Calculated properties

Al2PAs(11-20) surface (space group R3m), 17.7 Å thick by HSE06@PBE → ionization energy 5.88 eV
indium gallium telluride (InGaTe5) (space group I-4), (100) slab, 11.9 Å thick by DFT-r2SCAN → ionization energy 5.56 eV
GeSi3 (space group R3m), (11-20) surface, 9.7 Å film, hydrogen-capped by HSE06@PBE → ionization energy 4.97 eV
anticotunnite Na2S(010) surface, 4.3 Å thick by DFT-PBEsol → ionization energy 3.22 eV
bromellite (BeO), (10-10) slab, 9.3 Å thick by DFT-PBEsol → ionization energy 7.09 eV
Ge5STe4(010) surface (space group Cm), 8.3 Å thick by DFT-PBE → ionization energy 4.82 eV
Si4H, 2D sheet, F-terminated in place of the outermost H by DFT-PBEsol → ionization energy 6.49 eV
Cd2SSe(11-20) surface (space group P3m1), 4.3 Å thick by DFT-HSE06 → ionization energy 6.63 eV
HfSnO4 (space group I41md), (110) surface, 9.6 Å film by HSE06@PBE → ionization energy 9.07 eV
In4Se3S (space group Pm), 2D sheet, thickness 1 layer by r2SCAN+rVV10 (remark: doubtful) → ionization energy 6.31 eV
aluminum scandium gallium nitride (AlScGaN3) (space group I4mm), (110) slab, 8.6 Å thick by DFT-PBEsol → ionization energy 4.18 eV
hafnium zirconium oxide (HfZrO4) (space group Pc), (010) slab, 15.7 Å thick by DFT-PBE → ionization energy 7.44 eV
Sn2CGe(11-20) surface (space group R3m), 3.9 Å thick by DFT-PBE → ionization energy 4.44 eV
zirconium titanium oxide (ZrTiO4) (space group I-4m2), (100) slab, 7.8 Å thick by DFT-HSE06 → ionization energy 7.84 eV
Pb5S4Se(110) surface (space group I4/mmm), 5.9 Å thick by DFT (LDA) → ionization energy 4.48 eV
AlBN2(11-20) surface (space group R3m), 8.6 Å thick by HSE06@PBE → ionization energy 5.98 eV
titanium oxide (TiO2) (space group Pnma), (001) slab, 13.5 Å thick by DFT-PBE → ionization energy 6.61 eV; vs measured: TiO2 (P42/mnm): ionisation energy = 7.57 eV (single crystal, (001) face, UPS work function plus XPS valence-band edge)
PbS (space group P63mc), (10-10) surface, 14.2 Å film by PW91 → ionization energy 4.89 eV; vs measured: PbS (Fm-3m): ionisation energy = 5 eV (photoemission threshold)
yttrium scandium nitride (YSc2N3) (space group I4/mmm), (110) slab, 6.9 Å thick by DFT-PBEsol → ionization energy 3.21 eV
lithium magnesium zirconium oxide (Li2MgZrO4) (space group I-4m2), (100) slab, 8.4 Å thick by r2SCAN+D3(BJ)-ATM → ionization energy 5.52 eV
HfNCl (space group Pmmn), sheet, 2 layers by r2SCAN+rVV10 → ionization energy 6.42 eV
HfZrS4 (space group I-4m2), (100) surface, 10.1 Å film by DFT-PBE → ionization energy 6.13 eV
Mg2SSe(11-20) surface (space group R-3m), 7.5 Å thick by DFT-r2SCAN → ionization energy 5.38 eV
ZnS2 (space group Pa-3), (001) surface, 12.0 Å film by HSE06@PBE → ionization energy 5.82 eV